- LiInO2 (space group R-3m), -1.5% uniaxial strain along [0001]: PBE+D3(BJ) lowest optical phonon at the zone centre (negative if imaginary) 144.9 cm⁻¹
- TiSi$_4$C$_5$ (space group R3m), under biaxial strain of -2% in the (0001) plane: DFT-PBEsol strain normal to the (0001) plane 0.672 %
- Hf$_5$C$_2$N$_3$ (space group C2/m): DFT-PBE energy of formation -1.5 eV/atom
- InBP$_2$ (space group P$\bar{4}$m2): PBE+D3 (remark: doubtful: it includes the strain energy of another functional's geometry) energy of formation 0.0 eV/atom
- ordered Ga$_{0.4}$Al$_{0.6}$As$_{0.8}$Sb$_{0.2}$ (space group R3m): PET-OMat-S (machine-learned potential) lowest optical phonon at the zone centre (negative if imaginary) 40.95 cm⁻¹
- Li6MnO4 (space group P63mc): DFT-PBEsol density 2.615 g/cm³, mean distance to the nearest neighbour 1.904 Å, lattice constant a 6.746 Å, lattice constant c 5.174 Å, mean distance from the Li site to its 3 nearest neighbours 2.008 Å
- HfSn3Se8, sheet, -2% biaxial strain in its plane: DFT-PBEsol work function 5.6 eV
- SrIr2 (space group Fd-3m), +1% biaxial strain in the (001) plane: DFT-PBEsol density of states within about 0.2 eV of the Fermi level 1.048 states/eV per atom, energy relative to the unstrained cell 2.314 meV/atom, mean in-plane stress, positive in tension 2.083 GPa
- BiSeI (space group Pnma), +1.6% strain along the [010] axis, no transverse cell relaxation: PBE+D3(BJ) calculated band gap 1.4 eV; vs lab value: unstrained BiSeI (Pnma): optical gap 1.32 eV (light polarised E perpendicular to c)
- CuPt-ordered GaP$_{0.5}$As$_{0.5}$: PBE0@PBE calculated band gap 2.5 eV; vs lab value: GaP0.5As0.5 (alloy, F-43m): band gap 2.05 eV
- beta-InSe, under biaxial strain of +0.8% in the (0001) plane: PBE+D3(BJ) lattice constant a 4.065 Å, lattice constant c 16.68 Å, density 5.390 g/cm³, mean distance to the nearest neighbour 2.669 Å, shortest distance from Se to its first shell of neighbours 2.669 Å, longest distance from Se to its first shell of neighbours 2.669 Å; vs lab value: unstrained InSe (P63/mmc): a = 4, c = 16.62 Å (powder, X-ray diffraction); unstrained InSe (hexagonal, P63/mmc): density 5.55 g/cm³
- manganese cobalt boride Mn$_2$Co$_{21}$B$_6$ (space group Fm$\bar{3}$m): DFT-PBE volume 10 Å³/atom
- Cs2CdF2Cl2 (space group P4/mmm): DFT (LDA) calculated smallest direct gap 3.564 eV
- cubic perovskite SrNbO$_3$ (space group Pm$\bar{3}$m), -1.5% uniaxial deformation along [110]: WC (remark: doubtful) density of states within about 0.2 eV of the Fermi level 0.246 states/eV per atom
- AgCoAsO$_4$ (space group P2$_1$/c): PBE+U lattice constant a 5.373 Å, lattice constant b 10.90 Å, lattice constant c 9.171 Å, β of the conventional cell 124.4 °
- zinc-blende MgO: PBE0 calculated smallest direct gap 5.792 eV; vs lab value: MgO (Fm-3m): band gap 7.8 eV (direct)
- GeSi$_2$O$_6$ (space group C222): DFT-PBE (remark: doubtful) hole mass (harmonic mean over directions) 3.205 m_e
- SnSSe, 2D form: DFT-PBEsol lowest optical phonon at the zone centre (negative if imaginary) -104.6 cm⁻¹
- ZnCr2Se4 (space group Fd-3m), -0.8% uniaxial strain along [111]: DFT-PBE lattice constant a 10.58 Å, density 5.448 g/cm³, mean distance to the nearest neighbour 2.497 Å, shortest distance from Cr to its first shell of neighbours 2.538 Å, longest distance from Cr to its first shell of neighbours 2.540 Å, mean transverse strain 0.236 %; vs lab value: unstrained ZnCr2Se4 (spinel, Fd-3m): a = 10.497 Å, density 5.55 g/cm³ (X-ray)
- MnPS$_3$, 2D form: optB86b-vdW (remark: not the ground state) largest spin moment on one atom 4.018 μB
- HfW$_3$Si$_3$Ge (space group Pm): MACE-MPA-0 (machine-learned potential) energy of formation -0.1 eV/atom
- Hf2Ta3C5 (space group R-3m): DFT-r2SCAN density of states within about 0.2 eV of the Fermi level 0.239 states/eV per atom
- Gd$_2$SSe$_2$ (space group P$\bar{6}$m2): DFT-PBE energy of formation -1.7 eV/atom
- ordered Hf$_{0.5}$Zr$_{0.5}$O$_2$ (space group P2$_1$/m): DFT-PBEsol bulk modulus 196 GPa
- lithium iron phosphide LiFeP (space group P4/nmm): DFT-r2SCAN volume 13 Å³/atom
- titanium vanadium niobium oxide TiV$_2$NbO$_8$ (space group Cmm2): DFT (LDA) (remark: doubtful: it includes the strain energy of another functional's geometry) energy of formation -3.0 eV/atom
- ScSbSeTe2, sheet: DFT-PBE (remark: doubtful) electron affinity 5.0 eV
- Pt2Ni2SiGe3 (space group Pm), +1% uniaxial strain along [001]: MACE-MPA-0 (machine-learned potential) volume 15 Å³/atom
- platinum silicide PtSi (space group Fm$\bar{3}$m): SevenNet-l3i5 (machine-learned potential) energy of formation -0.4 eV/atom; vs lab value: PtSi (Pnma): formation enthalpy -0.62 eV/atom (298.15 K)
- ordered SnReSe$_{0.5}$Te$_{3.5}$ (space group P3m1): rVV10 (remark: doubtful) largest spin moment on one atom 0.266 μB
- ordered Ga$_{0.25}$Al$_{0.75}$P$_{0.5}$Sb$_{0.5}$ (space group P$\bar{4}$m2), under biaxial strain of +1% in the (001) plane: DFT-PBE mean electron mass 0.14 m_e
- ordered Ge$_{0.25}$Si$_{0.75}$O$_2$ (space group C2), under biaxial strain of +3% in the (001) plane: HSE06@PBE calculated smallest direct gap 6.304 eV